According to MACE-MPA-0 (machine-learned potential), monoclinic Tl2HSBr (space group P21/m, #11) has a volume of 29.4 Å³ per atom.
According to PET-MAD-S 1.6 (machine-learned potential), orthorhombic TiO2 (space group Pna21, #33) has a volume of 23.0 Å³ per atom. As measured, TiO2 (P42/mnm) has a volume of 10.41 Å³/atom (diffraction).